{"formula": "Ba3Lu4O9", "sg": "R32", "experiment": "Ba3Lu4O9 (R3): band gap 5.64 eV (powder, diffuse reflectance)", "xc": "HSE06", "calculated smallest valence-to-conduction band separation at the same k-point [eV]": 4.70}
{"formula": "CoCr2Se4", "sg": "C2/m", "xc": "r²SCAN", "calculated smallest valence-to-conduction band separation at the same k-point [eV]": 0.64}